{"formula": "HgNO3", "sg": "R3m", "xc": "r2SCAN", "mean atomic volume [Å³ per atom]": 13.8, "experiment": "HgNO3 (P21): volume 15.12 Å³/atom (diffraction)"}
{"formula": "TaSiC2", "sg": "P63mc", "xc": "MACE-MPA-0 (machine-learned potential)", "formation enthalpy [eV atom⁻¹]": 0.04}